{"compound": "RbLaS2", "space_group": "R-3m", "expt.": "a = 4.292, c = 22.89 Å (α-NaFeO2 type, X-ray diffraction)", "method": "hybrid DFT (HSE06)", "cell length a [Å]": 4.303, "unit cell dimension c [Å]": 23.01, "crystal density [g/cm³]": 3.894, "mean nearest-neighbour (NN) spacing [Å]": 3.033}
{"compound": "Mn2PdNi3", "space_group": "P2/m", "method": "PBEsol+DMFT", "largest lasting magnetic moment of any d shell in the paramagnetic regime [μ_B]": 3.595, "largest instantaneous d-electron local moment [μ_B]": 3.739}
{"compound": "Ti₄CdSb", "space_group": "P-6m2, No. 187", "method": "DFT (r2SCAN)", "formation energy [eV per atom]": -0.24}
{"compound": "AuRhO2", "space_group": "R-3m", "system": "+3.6% shear strain between [1-100] and [0001]", "method": "DFT-PBEsol", "absorption edge at α = 10 μm⁻¹ [eV]": 1.215, "R at 589 nm [%]": 39.26, "refractive index at a wavelength of 589 nm": 3.069, "589 nm extinction coefficient": 1.911, "refractive index at a wavelength of 193 nm": 1.859, "193 nm extinction coefficient": 1.313}
{"compound": "CaMnF6", "space_group": "P312", "method": "DFT-PBEsol", "remark": "doubtful", "harmonic average of the effective mass of holes over crystal directions [m₀]": 5.625}
{"compound": "γ-InSe", "expt.": "bulk modulus = 35 GPa (3-layer polytype, ultrasonic measurement)", "method": "rVV10", "bulk modulus [GPa]": 28}
{"compound": "CrRhNi₂", "space_group": "F222, No. 22", "system": "+2.4% biaxial (001) strain at constant perpendicular cell length", "method": "DFT-PBEsol", "remark": "doubtful: it relaxed to a cell whose proportions differ from the given one's by over 8%", "calculated E_gap [eV]": 0.00}
{"compound": "HfCu₄Zn", "space_group": "F-43m, No. 216", "system": "-1.5% uniaxial deformation along [110]", "method": "DFT (LDA)", "calculated E_gap [eV]": 0.00}
{"compound": "PbAg₂C₂O₆", "space_group": "P-3, No. 147", "system": "keeping the CaAg₂C₂O₆ lattice", "method": "mBEEF", "average electron effective mass [m₀]": 1.21}
{"compound": "CS2", "space_group": "P42/mnm", "method": "DD-r2SCANH", "calculated E_gap [eV]": 5.78}
{"compound": "WO₃", "space_group": "P2₁/c, No. 14", "method": "DFT-PBEsol", "minimum distance from W to its nearest neighbors [Å]": 1.785, "longest W bond length in the first coordination shell [Å]": 2.103}
{"compound": "CaMgPb₂P₄", "space_group": "I-4, No. 82", "method": "PET-MAD-S 1.6+D3(BJ) (machine-learned potential)", "lowest optical phonon frequency at Γ (imaginary shown as negative) [cm-1]": 62.01}
{"compound": "Ag₂HgGeSeTe₃", "space_group": "Ama2, No. 40", "method": "DFT (r2SCAN)", "calculated E_gap [eV]": 0.00}
{"compound": "Fe₇TlN₂", "space_group": "P4/mmm, No. 123", "method": "PBEsol+DMFT", "largest lasting magnetic moment of any d shell in the paramagnetic regime [μ_B]": 2.521, "largest instantaneous d-electron local moment [μ_B]": 2.777}
{"compound": "Sc₂Ti₂O₇", "space_group": "Fd-3m, No. 227", "system": "under 8 GPa", "method": "hybrid DFT (HSE06)", "calculated E_gap [eV]": 4.02}
{"compound": "In₅AlP₂As₄", "space_group": "P4mm, No. 99", "system": "+1% uniaxial deformation along [110]", "method": "DFT-PBEsol", "cell length a [Å]": 3.928, "unit cell dimension c [Å]": 16.62, "crystal density [g/cm³]": 6.235, "mean nearest-neighbour (NN) spacing [Å]": 2.683, "minimum distance from Al to its nearest neighbors [Å]": 2.542, "longest Al bond length in the first coordination shell [Å]": 2.794}